DFT results

| Crystal | Symmetry | Case | Functional | Result | expt. |
|---|---|---|---|---|---|
| Ti4C3N | Pm-3m | - | OFR2 | formation energy from the elements -1.29 eV per atom | - |
| RuAsTe | P21/c | (100) surface | r2SCAN | ionization potential 5.20 eV | - |
| pyrochlore Mo2Gd2O7 | - | double counting: following, kelvin: 600 | r2SCAN+DMFT at 600 K, paramagnetic | PM-state E_gap (DMFT) 0.0 eV; largest persistent on-site moment along one axis in the paramagnetic DMFT solution 1.70 Bohr magnetons; max. local √⟨m_z²⟩ (DMFT) 2.15 Bohr magnetons | - |
| (10-1) Ga2Sr3As4 surface | C2/c, monoclinic | - | r2SCAN+rVV10 | ionization potential 3.86 eV | - |
| BiSbTe3 | P2/m, monoclinic | - | the study of doping limits (r2SCAN+rVV10, against HSE06's band edges) | n-type doping limit (E_CBM − EF) 0.11 eV; p-type doping limit relative to the valence band maximum -0.32 eV | - |
| (112) Al11La surface | I41/amd, tetragonal | - | r2SCAN | E_surf 0.93 J/m² | - |
| Zn5SeS4 | I-4m2 | neutral Se vacancy, Se-rich | HSE06 | energy of formation 3.83 eV | - |
| BiLa2Te | I41/amd, tetragonal | neutral vacant La site, lanthanum chemical potential at its upper limit | r2SCAN+rVV10 | energy of formation 2.67 eV | - |
| Zr3PbC | Cmcm | - | r2SCAN | average volume per atom 19.5 Å3/atom | - |
| KNa2CuO2 | I4mm | - | r2SCAN+rVV10 | total magnetic moment per atom 0.00 μB per atom | - |
| Fe17Y2C2 | C2/m, monoclinic | - | r2SCAN | bulk modulus 148 GPa | - |
| Sr4LaO10B3 | Cm, monoclinic | - | HSE06 | calculated energy band gap 5.72 eV | - |
| GaNi3Tm4 | Pmm2, orthorhombic | - | r2SCAN | average volume per atom 19.6 Å3/atom | - |
| Pt3Si | Pnma | (031) surface | r2SCAN | E_surf 1.63 J/m² | - |
| WC-type ruthenium monoboride | - | - | PBEsol | G 195 GPa; Young's modulus 489 GPa | - |
| ilmenite cadmium titanium oxide | - | - | G0W0 with spin-orbit coupling | calculated energy band gap 4.89 eV | CdTiO3 (R-3): band gap 4.0 eV (film, 151.04 nm, UV-Vis transmission) |